Computed values

DFT (PBE) run on rhombohedral PbSnTe2 [R-3m] finished: calculated band gap E_g = 0.44 eV
DFT (PBEsol) run on rhombohedral BIN2Sr2 [R-3m] finished: lowest zone-centre optic mode frequency (negative when imaginary) = 50.58 cm⁻¹, ε_∞ (isotropic average) = 4.036, n_∞ (orientational average) = 2.009, extraordinary minus ordinary refractive index = 0.091
GFN1-xTB (tight binding) run on trigonal GeSiSn [P3m1], uniaxial [11-20] strain of -1% finished: volume = 26.1 Å3/atom
revPBE+D3(BJ) run on trigonal AlBN2 [P-3m1], at p = 4.5 GPa finished: calculated band gap E_g = 1.04 eV
MACE-MPA-0+D3(BJ) (machine-learned potential) run on orthorhombic BaHf2O6Sn [Amm2] finished: volume = 14.6 Å3/atom
DFT (PBEsol) run on KAuTe5 [Ibam] (remark: doubtful: it includes the strain energy of another functional's geometry) finished: heat of formation = -0.15 eV atom⁻¹
DFT (r2SCAN) run on Li2TaNbO6 [R3], at 4 GPa finished: volume = 10.2 Å3/atom
PET-OMat-S (machine-learned potential) run on tetragonal GeSc2Se4 [I-4m2] (remark: without LO-TO splitting) finished: maximum zone-center phonon frequency (no LO-TO splitting) = 252 cm⁻¹
GFN1-xTB (tight binding) run on hexagonal ordered Mo0.5W0.5SSe [P-6m2], under biaxial strain of -0.75% in the (0001) plane finished: m_e* = 0.82 m₀
r²SCAN+rVV10 run on orthorhombic Ni3Pd2PtSi3 [Amm2], +3.38% [010]/[001] shear strain finished: DOS near E_F (about ±0.2 eV) = 0.237 states/eV per atom
revPBE run on ZrHfCN [Cm], +3% biaxial strain in the (010) plane finished: volume = 13.1 Å3/atom
AM05 run on hexagonal gallium phosphide finished: K_0 = 83 GPa [observed: GaP (zincblende, F-43m): bulk modulus = 88.7 GPa]
PET-MAD-S 1.6+D3(BJ) (machine-learned potential) run on Ga3AlSb4 [Pmm2], +0.75% uniaxial strain along [010] finished: volume = 28.7 Å3/atom
DFT (PBEsol) run on hexagonal ordered Hf0.5Zr0.5N [P-6m2] finished: volume = 11.6 Å3/atom
PET-OMAD-S (machine-learned potential) run on monoclinic Hf2IrSi4Ti [Pm] (remark: without LO-TO splitting) finished: maximum zone-center phonon frequency (no LO-TO splitting) = 436 cm⁻¹
DFT (LDA) run on cubic ordered Ca0.5Sr0.5Hf0.5Zr0.5O3 [F-43m] finished: volume = 13.5 Å3/atom
DFT (LDA) run on diamond cubic Si [Fd-3m] finished: K_0 = 96 GPa [observed: bulk modulus = 98 GPa (diamond)]
DFT (PBE) run on rhombohedral CO6SiSr2 [R32] finished: volume = 15.8 Å3/atom
PBE+D3(BJ) run on monoclinic Al4B4NP7 [Cm] finished: volume = 14.4 Å3/atom
hybrid DFT (HSE06) run on WS2 [P63/mmc], -1% uniaxial strain along [11-20] finished: calculated band gap E_g = 1.43 eV [observed: unstrained WS2 (layer-type, P63/mmc): band gap = 1.35 eV]
HSE06@PBE run on gallium(II) sulfide (GaS), free-standing 2D crystal, under an in-plane biaxial strain of +3% finished: calculated direct band gap = 2.836 eV
PET-OMat-S (machine-learned potential) run on monoclinic Al2GaLi3O6 [C2/m] finished: volume = 8.6 Å3/atom
DFT (PBE) run on hexagonal CuPb3Zr5 [P6_3/mcm], under biaxial strain of +1% in the (0001) plane finished: volume = 22.4 Å3/atom
SevenNet-0 (machine-learned potential) run on cubic NiSiTa [F-43m] finished: shear modulus (VRH average) = 29.66 GPa, VRH Young's modulus = 83.78 GPa, elastic stiffness constant C11 = 232.4 GPa, elastic stiffness constant C12 = 122.4 GPa, elastic stiffness constant C44 = 19.11 GPa, Poisson's ratio (Voigt–Reuss–Hill average) = 0.412
PET-OMat-S (machine-learned potential) run on AlInGa6As8 [I-42m], -1% uniaxial strain along [100] finished: volume = 24.4 Å3/atom
r²SCAN+D3(BJ) run on monoclinic ordered Sc0.25Al0.25Ga0.5N [Pm] finished: calculated direct band gap = 3.057 eV
DFT (PBEsol) run on rhombohedral Al2BaO6Sn [R32] finished: crystallographic density D_x = 6.090 g/cm³, nearest-neighbor distance averaged over all atoms = 2.002 Å, unit-cell parameter a = 5.353 Å, c-axis length = 13.38 Å, ⟨d_NN⟩ (Sn site, 3-fold coordination) = 2.060 Å
SevenNet-l3i5 (machine-learned potential) run on rhombohedral AlInS3 [R32] (remark: without LO-TO splitting) finished: maximum zone-center phonon frequency (no LO-TO splitting) = 347 cm⁻¹
DFT (LDA) run on rhombohedral FeTe2Zn [R3m] (remark: not the ground state) finished: total magnetic moment per atom = 0.75 μ_B/atom
PBE+D4 run on Al2GaIn3Se4Te2, free-standing 2D crystal, +3% uniaxial strain along the shortest lattice vector finished: ionization potential (IP) = 5.71 eV
DFT (PBE) run on NiAs-type ZrTe [P63/mmc] finished: volume = 24.2 Å3/atom [observed: volume = 22.75 Å³/atom (diffraction)]
DFT (PBEsol) run on monoclinic BGa2N4Sc [Cm] finished: heat of formation = -0.70 eV atom⁻¹